Pb7STe6 (C2/m) by SevenNet-0 (machine-learned potential) => mean atomic volume 34.1 Å^3/atom
cubic intermetallic TiAl₇ (Fm3̄m, no. 225), -1% (001) biaxial strain by OFR2 => mean atomic volume 15.6 Å^3/atom
wurtzstannite Cu₂ZnSnS₄, -2.4% (010) biaxial strain by r2SCAN => mean atomic volume 19.3 Å^3/atom [experiment: unstrained Cu2ZnSnS4 (I-4): volume = 20.02 Å³/atom (293 K, diffraction)]
trigonal Sr₃Cu₂Zn₂As₄ (strontium copper zinc arsenide) (P3̄m1, no. 164) by r2SCAN => mean atomic volume 22.4 Å^3/atom
LaNiPtSn2 (P4/nmm) by PBEsol => mean atomic volume 20.8 Å^3/atom
orthorhombic Sn₃Mg₂Se₂Te₃ (Immm, no. 71), -1.5% (001) biaxial strain by HSE06 => mean atomic volume 27.3 Å^3/atom
tetragonal intermetallic CaMn₂Sn₂ (I4/mmm, no. 139) by PBEsol (remark: not the ground state) => mean atomic volume 20.6 Å^3/atom
orthorhombic BaYGe₂ (barium yttrium germanide) (Cmcm, no. 63) by PET-OMat-S (machine-learned potential) => mean atomic volume 28.2 Å^3/atom
Y2Cu2In (P4/mbm) by SG4 => mean atomic volume 20.5 Å^3/atom
HfS2Br2 (C2/m), +3% biaxial strain in the (001) plane by HSE06+D3 => mean atomic volume 27.9 Å^3/atom
hexagonal Nb₃PbO₆ (niobium lead oxide) (P6₃22, no. 182) by PBEsol => mean atomic volume 14.2 Å^3/atom
In4PSb3 (R3m), -2.25% uniaxial strain along [0001] by PET-OMat-S (machine-learned potential) => mean atomic volume 33.5 Å^3/atom
monoclinic intermetallic Sc₃Au₂Zn₄ (C2/m, no. 12) by PBEsol => mean atomic volume 17.1 Å^3/atom
NbRh (Pmma) by SOGGA => mean atomic volume 15.2 Å^3/atom [experiment: NbRh (P4/mmm): volume = 15.38 Å³/atom (diffraction)]
tetragonal intermetallic Sr₂Pt₃AuPb₄ (P4̄m2, no. 115) by PBEsol => mean atomic volume 25.2 Å^3/atom
Cd4S3Te (C2/m) by r2SCAN => mean atomic volume 22.4 Å^3/atom